First-principles data

[DFT (PBEsol)] zinc-blende AgI, structure relaxed with r2SCAN+rVV10 (remark: on the structure from r²SCAN+rVV10, of the electrons alone, at long wavelengths): refractive index = 2.34, birefringence magnitude = 0.000 [experiment: refractive index 2.22 (sphalerite, at 589 nm); AgI (iodyrite, P63mc): size of the birefringence 0.01 (single crystal, at 589 nm)]
[r2SCAN meta-GGA] aragonite (CaCO3) (remark: of the electrons alone, at long wavelengths): refractive index = 1.66, birefringence magnitude = 0.159 [experiment: refractive index 1.63 (aragonite, at 589 nm, single value), size of the birefringence 0.156 (aragonite, at 589 nm)]
[LAK] ZrCl4 in P2/c: cell parameter a = 6.331 angstrom, b-axis length = 7.390 angstrom, c = 6.291 angstrom, lattice angle β = 109.47 ° [experiment: a = 6.361, b = 7.407, c = 6.256 Å (X-ray diffraction, on the paper's own axes)]
[optB88-vdW] 211 MAX phase Nb2AlC (remark: the same as without the splitting, since it is a metal in optB88-vdW): frequency of the highest optical mode at Γ with LO–TO splitting = 624 cm^-1